Computed values

Compound  Symmetry  Case  lab value  Theory  Calculated band gap [eV]
CaFeSi2O6 hedenbergite  -  (100) biaxial strain, ε = +1%  -  PBEsol  0.18
WMoS4  P-6m2  +2.4% uniaxial strain along [11-20], other dimensions held  unstrained WMoS4 (alloy, P63/mmc): band gap 1.4 eV (photoluminescence at ambient conditions)  PBE0@PBE  1.91